DFT results

Formula, Space group, experiment, Functional, Remark, Formation energy [eV/atom]
Ta2TiFe3As3, Amm2, -, DFT (PBEsol), -, -0.54
Sc3RhNi2Sn3, P-62m, -, r2SCAN meta-GGA, -, -0.74
Pt4Ni3Ga, I4/mmm, -, PET-OMat-S (machine-learned potential), -, -0.26
Y3ScGe8, C222, -, r2SCAN meta-GGA, -, -0.51
CuAl4, R-3m, -, PET-OMAD-S (machine-learned potential), -, -0.04
CaMgLa4Se3S3, P2/m, -, r²SCAN+rVV10, doubtful: it includes the strain energy of another functional's geometry, -2.19
In3Ga3P2Sb3As, P1, -, r2SCAN meta-GGA, -, -0.27
Ca4Al2N, I4_1/amd, -, PET-OMAD-S (machine-learned potential), -, -0.54
Ca6Cu6AsP3Sb2, P-6, -, PET-OMAD-S (machine-learned potential), -, -0.74
SrIr4In6, I-42m, -, optB88-vdW, doubtful: it includes the strain energy of another functional's geometry, -0.18
Mg3Y3Cu2Ga, P-62m, -, r2SCAN meta-GGA, -, -0.30
SrMgAl4, P6/mmm, -, DFT (PBEsol), -, -0.14
ScPtAl, Pnma, -, SevenNet-l3i5 (machine-learned potential), -, -1.18
Cs2Tl3I4Br, C2/m, -, optB88-vdW, doubtful: it includes the strain energy of another functional's geometry, -1.44
Pt2SnBi, P-6m2, -, r2SCAN meta-GGA, -, -0.41
Mn5Fe2Ni3, Cmmm, -, SevenNet-0 (machine-learned potential), -, -0.01
Ba12Al2Zn, I4/m, -, HSE06 hybrid DFT, -, -0.07
Hf3ZrO2, Imma, -, DFT (PBEsol), -, -1.78
Ni2AgCu5, Pmm2, -, r²SCAN+rVV10, doubtful: it includes the strain energy of another functional's geometry, 0.10
CoIrRu16, C2/m, -, rSCAN, doubtful: it includes the strain energy of another functional's geometry, 0.12
Ga6Al2P4SbAs3, Cm, -, HSE06 hybrid DFT, -, -0.47
Zr2Ni2Sn, P42/mnm, -, r2SCAN meta-GGA, -, -0.60
CuTe2Se2, C2/c, -, r2SCAN meta-GGA, doubtful: it includes the strain energy of another functional's geometry, 0.00
Sr2MgAu, P4/mmm, -, HSE06 hybrid DFT, doubtful: it includes the strain energy of another functional's geometry, -0.34
KLiMnCl6, P312, -, PET-OMat-S (machine-learned potential), -, -1.52
RbAg3Se2, C2/m, -, MS-B86bl, doubtful: it includes the strain energy of another functional's geometry, -0.39
Fe5Ge, P-3m1, -, HSE06 hybrid DFT, doubtful: it includes the strain energy of another functional's geometry, 0.01
L10 AuCu, -, "formation enthalpy -18 kJ/mol (at 320 K, by liquid tin solution calorimetry)", r²SCAN+SOC, doubtful: it includes the strain energy of another functional's geometry, -0.07
Mg4La4Zn3CdIn4, P-43m, -, r²SCAN+D3(BJ)+SOC, -, -0.42
SrGaF5, C2/c, -, r2SCAN meta-GGA, -, -3.48
CsHgBiF6, P312, -, PET-MAD-S 1.6 (machine-learned potential), -, -2.33
CoCu6, R-3m, -, r2SCAN meta-GGA, -, 0.04